HSE06 predicts that CaAgZnSi2 (space group I-4m2) (+1.5% biaxial strain in the (001) plane) has a lowest optical phonon frequency at Γ (imaginary shown as negative) of 85.10 cm^-1.
r2SCAN gives AlTi$_3$Ru$_2$ (space group Amm2, no. 38) a formation enthalpy of -0.59 eV/atom.
SCAN+rVV10 predicts that InSb (space group P4$_2$/mnm, no. 136) has a volume of 36.4 Å3/atom. When InSb (F-43m) is measured, the volume is 33.98 Å³/atom (diffraction).
BEEF-vdW predicts that MoV$_5$N$_6$ (space group P$\bar{6}$2m, no. 189) has a DOS within ~0.4 eV of E$_F$ of 0.260 states/eV per atom.
PET-OMat-S (machine-learned potential) gives Fe$_3$TiZr$_2$ (space group R$\bar{3}$m, no. 166) an arithmetic mean of the Voigt and Reuss shear moduli of 45.83 GPa, a Hill Young's modulus E$_H$ of 122.5 GPa, an elastic tensor component C$_{11}$ of 220.5 GPa, an elastic tensor component C$_{12}$ of 88.36 GPa, an elastic tensor component C$_{13}$ of 86.08 GPa and an elastic tensor component C$_{33}$ of 169.0 GPa.
PBEsol gives AgY$_2$Cd (space group P4/mmm, no. 123) (+2.4% isotropic strain within the (001) plane) (remark: doubtful) a strain energy of 7.420 meV atom⁻¹.
PBEsol gives CaPtN (space group P42/mmc) (remark: without LO-TO splitting) a highest Γ-point phonon frequency of 900 cm^-1.
r2SCAN predicts that In$_2$Sb (space group C2/m, no. 12) has a calculated energy band gap of 0.00 eV.
PET-OMAD-S (machine-learned potential) gives Zn$_3$CdCsAs$_3$ (space group Pmm2, no. 25) (remark: without LO-TO splitting) a highest Γ-point phonon frequency of 212 cm^-1.
PBEsol predicts that TiSi3C4 (space group P3m1) (+0.8% uniaxial strain along [0001]) has a volume of 11.0 Å3/atom.
HSE06 predicts that Cs4Cu4Te3Se (space group Cm) (-4.5% uniaxial strain along [100]) has a calculated minimum direct band gap of 2.538 eV.
PBEsol predicts that TaTi$_5$ (space group P$\bar{1}$, no. 2) has a Θ$_D$ (elastic) of 308.3 K.
HSE06 gives GaAl3N4 (space group P3m1) (at 15 GPa) a calculated minimum direct band gap of 5.256 eV. Experimentally, Al0.75Ga0.25N (alloy, wurtzite, P63mc) has a band gap of 5.25 eV (film, 300 K, deep-UV photoluminescence).
HSE12 gives Nb$_3$Hf$_2$TiC$_3$ (space group R3, no. 146) a calculated energy band gap of 0.00 eV.
PBEsol predicts that AlNaO$_2$ (space group P6$_3$/mmc, no. 194) has a D$_{calc}$ of 3.037 g/cm³, an average nearest-neighbour interatomic distance of 1.977 Å, a lattice parameter a of 2.908 Å, a length of lattice vector c of 12.24 Å and a ⟨d$_{NN}$⟩ (Na site, 2-fold coordination) of 2.087 Å. In experiments on AlNaO2 (β, Pna21), the density is 2.74 g/cm³.
PET-MAD-S 1.6 (machine-learned potential) gives VCu$_2$S$_4$ (space group P$\bar{4}$2m, no. 111) (remark: doubtful: it includes the strain energy of another functional's geometry) a formation enthalpy of -0.64 eV/atom.